At the PET-OMat-S (machine-learned potential) level, MoSiC2 in R3m, #160 (remark: without LO-TO splitting) shows a top optical phonon of 760 cm-1.
At the PET-OMAD-S (machine-learned potential) level, Zn2Cd3S3Se2 in R3m, #160 (remark: without LO-TO splitting) shows a top optical phonon of 325 cm-1.
At the GGA-PBEsol level, In4N3Cl3 in Cm (remark: without LO-TO splitting) shows a top optical phonon of 734 cm-1.
According to GGA-PBE, AlSc4N5 in C2/m, #12 (remark: without LO-TO splitting) has a top optical phonon of 643 cm-1.
At the PET-OMat-S (machine-learned potential) level, BeZnSTe in Cm (remark: without LO-TO splitting) shows a top optical phonon of 520 cm-1.
According to EAM (force field), Mo6W in R-3, #148 (remark: without LO-TO splitting) has a top optical phonon of 264 cm-1.
At the GGA-PBE level, Al4P3As in R3m, #160 (remark: without LO-TO splitting) shows a top optical phonon of 448 cm-1.
At the PET-OMat-S (machine-learned potential) level, TlCsP2S6 in Imm2, #44 (remark: doubtful: it relaxed to a cell whose proportions differ from the given one's by over 8%; without LO-TO splitting) shows a top optical phonon of 628 cm-1.
According to GGA-PBEsol, SiCO4 in C2221, #20 (remark: without LO-TO splitting) has a top optical phonon of 1207 cm-1.
At the GGA-PBE level, AlGaAsSb in R3m, #160 (remark: without LO-TO splitting) shows a top optical phonon of 339 cm-1.
According to GGA-PBE, Mo2AsP in Pmc21, #26 (remark: without LO-TO splitting) has a top optical phonon of 373 cm-1.
At the GGA-PBEsol level, CaCdS2O8 in Amm2 (remark: without LO-TO splitting) shows a top optical phonon of 1122 cm-1.
According to SevenNet-0+D3(BJ) (machine-learned potential), ScYN2 in P4/mmm, #123 (remark: without LO-TO splitting) has a top optical phonon of 507 cm-1.
At the MACE-MPA-0 (machine-learned potential) level, RuTiO4 in I41md, #109 (remark: without LO-TO splitting) shows a top optical phonon of 719 cm-1.
According to EAM (force field), Mo2WTa2 in Fmmm, #69 (remark: without LO-TO splitting) has a top optical phonon of 248 cm-1.
At the SevenNet-0 (machine-learned potential) level, NbTa2C3 in I4/mmm, #139 (remark: without LO-TO splitting) shows a top optical phonon of 597 cm-1.
At the SevenNet-0 (machine-learned potential) level, Cu2GaAlO4 in Pnnm (remark: without LO-TO splitting) shows a top optical phonon of 750 cm-1.
According to rigid-ion Morse (force field), Al4SiO8 in C2/m, #12 (remark: without LO-TO splitting) has a top optical phonon of 971 cm-1.
According to PET-OMAD-S (machine-learned potential), AuCuIn8 in C222 (remark: without LO-TO splitting) has a top optical phonon of 157 cm-1.
At the PET-OMat-S (machine-learned potential) level, Al2NP in R3m, #160 (remark: without LO-TO splitting) shows a top optical phonon of 631 cm-1.
At the PET-MAD-S 1.6 (machine-learned potential) level, GeSi3C3Sn in Cm, #8 (remark: without LO-TO splitting) shows a top optical phonon of 721 cm-1.
At the GGA-PBEsol level, InScYN3 in I4mm, #107 (remark: without LO-TO splitting) shows a top optical phonon of 577 cm-1.
At the SevenNet-0 (machine-learned potential) level, Ru5Nb4Ta in C2/m, #12 (remark: without LO-TO splitting) shows a top optical phonon of 152 cm-1.
According to SevenNet-0+D3(BJ) (machine-learned potential), Al4GaP3Sb2 in R3m, #160 (remark: without LO-TO splitting) has a top optical phonon of 443 cm-1.
According to MACE-MPA-0 (machine-learned potential), Ce2SiGe in Pmn21 (remark: without LO-TO splitting) has a top optical phonon of 219 cm-1.
At the GGA-PBE level, CoAgAl2 in P4/mmm (remark: without LO-TO splitting) shows a top optical phonon of 340 cm-1.
According to rigid-ion Morse (force field), MgCo3O4 in C2/m (remark: not the ground state; without LO-TO splitting) has a top optical phonon of 681 cm-1.
According to GGA-PBE, Zn2SrSi2 in Imm2, #44 (remark: without LO-TO splitting) has a top optical phonon of 320 cm-1.
At the PET-OMAD-S (machine-learned potential) level, Ta5Nb in P2/m (remark: without LO-TO splitting) shows a top optical phonon of 166 cm-1.
According to PET-OMat-S (machine-learned potential), VW2N3 in Amm2 (remark: without LO-TO splitting) has a top optical phonon of 610 cm-1.
According to PET-MAD-S 1.6+D3(BJ) (machine-learned potential), BiSbTe3 in P2/m, #10 (remark: without LO-TO splitting) has a top optical phonon of 168 cm-1. When BiSbTe3 (alloy, R-3m) is measured, the highest zone-centre phonon is 155.5 cm⁻¹ (Raman).
According to PET-OMat-S (machine-learned potential), TiW4 in R-3m (remark: without LO-TO splitting) has a top optical phonon of 277 cm-1.